Calculated properties

Compound & Space group & Case & Method & Remark & Result & experimental value \\
\hline
In4AgCu3Hf4Mg4 & P-43m & - & rMS-RPBEl & doubtful & D(E) averaged from about 0.4 eV below to about 0.4 eV above EF 0.414 states/eV per atom & - \\
AlIn3N4 & Cm & - & DFT (r2SCAN) & - & computed minimum vertical band gap 0.747 eV & - \\
MoW3Te8 & Cm & - & r²SCAN+D3(BJ) & - & formation enthalpy -0.16 eV atom⁻¹ & - \\
V6HfP4 & P-6m2 & lattice fixed to that of HfCr6P4 & DFT-PBEsol & - & incompressibility 297 GPa & - \\
La4SSe5 & Immm & - & DFT-PBEsol & doubtful & hole effective mass (harmonic mean over directions) 0.698 m_e & - \\
Sm3S4 & I-43d & - & DFT (r2SCAN) & - & largest atomic spin magnetic moment 5.139 μB & - \\
SnTiHfS6 & R-3 & - & PBE0 & - & computed band gap 1.75 eV & - \\
Sn3VS2Se6 & P3m1 & - & r²SCAN+rVV10 & - & average volume per atom 24.2 Å³/atom & - \\
Fe5BGe2 & I4/mcm & biaxially strained by +1% in the (100) plane & DFT (r2SCAN) & - & D(E) averaged from about 0.4 eV below to about 0.4 eV above EF 0.624 states/eV per atom; spin polarization near EF -48.81 %; largest atomic spin magnetic moment 2.520 μB; E_strain 1.532 meV atom⁻¹; half-trace of the in-plane stress tensor (compression negative) 2.237 GPa & - \\
Bi2Ba3 & R-3c & - & MACE-MPA-0 (machine-learned potential) & - & Hill shear modulus 6.63 GPa; Hill-averaged Young's modulus 17.59 GPa; elastic stiffness constant C11 27.45 GPa; elastic stiffness constant C12 16.00 GPa; elastic stiffness constant C13 11.97 GPa; elastic stiffness constant C33 20.25 GPa & - \\
Al2GaN3 & Imm2 & - & DFT-PBEsol & - & average volume per atom 10.8 Å³/atom & - \\
Na2CsAs & Pmmn & - & AM05 & without LO-TO splitting & top zone-centre optical mode 212 cm⁻¹ & - \\
Al2CuAgNi4 & R-3m & - & PET-OMat-S (machine-learned potential) & without LO-TO splitting & top zone-centre optical mode 300 cm⁻¹ & - \\
GaFe6Ge & P-6m2 & biaxially strained by -3% in the (0001) plane & WC & - & magnetization M 1.57 Bohr magnetons per atom & - \\
CoAu2Ni2 & I4mm & - & hybrid DFT (HSE06) & - & computed band gap 0.00 eV & - \\
Be3Cd5S7Te & Cm & - & hybrid DFT (HSE06) & - & computed band gap 2.36 eV & - \\
AgMn4C2As & P-6m2 & - & DFT-PBEsol & - & elastic-constant Debye temperature TD 466.1 K & - \\
87R-SiC & R3m & biaxially strained by +0.8% in the (0001) plane & Tersoff (force field) & - & E_strain 2.406 meV atom⁻¹; half-trace of the in-plane stress tensor (compression negative) 4.593 GPa & - \\
epsilon-Ag3Sn & Pmmn & +1% biaxial strain in the (100) plane & DFT (r2SCAN) & - & lattice parameter along the a axis 4.767 angstrom; lattice constant b 6.105 angstrom; cell length c 5.223 angstrom; density ρ 9.664 g cm⁻³; avg. NN distance rNN 2.945 angstrom; distance from tin to the closest atom in its first coordination shell 2.959 angstrom & Ag3Sn (Pmmn): a = 2.99, c = 4.81 Å (on the paper's own axes); unstrained Ag3Sn (Cu3Ti type (oP8), Pmmn): density 9.93 g/cm³ \\
Cu2ScLuO2Se2 & P4mm & uniaxial strain ε = -1.5% along [110] & DFT (r2SCAN) & - & lattice parameter along the a axis 3.730 angstrom; cell length c 8.772 angstrom; density ρ 7.306 g cm⁻³; avg. NN distance rNN 2.309 angstrom; distance from oxygen to the closest atom in its first coordination shell 2.100 angstrom; longest O bond length in the first coordination shell 2.193 angstrom & - \\
KHI2 & R-3m & - & BEEF-vdW & - & lowest zone-center optical phonon frequency (negative if imaginary) 37.96 cm⁻¹ & - \\
NbCuO3 & P21/c & biaxially strained by +1% in the (001) plane & evGW@r²SCAN & - & computed band gap 1.66 eV & unstrained NbCuO3 (C2/m): band gap 2.0 eV \\
RhIrCr2Zr4 & P4/mmm & - & DFT-PBEsol & - & average volume per atom 16.8 Å³/atom & - \\
SnZrCa2S6 & P21/c & biaxially strained by +0.8% in the (001) plane & DFT-PBEsol & - & CBM effective mass 0.47 m_e & - \\
Sn2CuAu7Ag & Cm & -2.25% strain along the [100] axis, no transverse cell relaxation & hybrid DFT (HSE06) & - & D(E) averaged from about 0.4 eV below to about 0.4 eV above EF 0.263 states/eV per atom; E_strain 4.290 meV atom⁻¹; σ (uniaxial, tension positive) -3.401 GPa & - \\
NiO & Fm-3m & biaxially strained by +0.8% in the (001) plane & WC & not the ground state & D(E) averaged from about 0.2 eV below to about 0.2 eV above EF 0.709 states/eV per atom; ⟨vF⟩ 3.065 10⁵ m/s; spin polarization near EF -5.48 %; largest atomic spin magnetic moment 1.299 μB & unstrained NiO (Fm-3m): ordered moment 1.93 μB (for Ni) \\
Ga3Al3S6TeSe2 & Cm & - & DFT (LDA) & - & hole effective mass (harmonic mean over directions) 0.717 m_e & - \\
Sr2LiAl7 & P-4m2 & - & DFT-PBEsol & - & average volume per atom 21.9 Å³/atom & - \\
Al3In2Sc2N7 & Cm & - & DD-RSH-CAM & - & computed minimum vertical band gap 3.870 eV & - \\
TaPd3TeSe7 & Pm & uniaxial strain ε = -1.2% along [001] & HSE06+D3(BJ) & - & average volume per atom 20.2 Å³/atom & - \\
Pb2CaS3 & I4/mmm & - & DFT (r2SCAN) & - & CBM effective mass 0.24 m_e & - \\
Bi2SnCd & Fm-3m & 3 GPa & MS-PBEl & - & D(E) averaged from about 0.2 eV below to about 0.2 eV above EF 0.551 states/eV per atom; ⟨vF⟩ 9.151 10⁵ m/s & - \\